Compound; Symmetry; System; Theory; Remark; Result; measured
AlSc3N4; C2/m; -0.8% biaxial strain in the (001) plane; r2SCAN; -; lowest optical phonon at the zone centre (negative if imaginary) 183.6 cm⁻¹; -
ilmenite SnZnO3; -; -; PBEsol; doubtful; lattice constant c 14.02 Å; a = 5.284, c = 14.091 Å (powder, X-ray diffraction)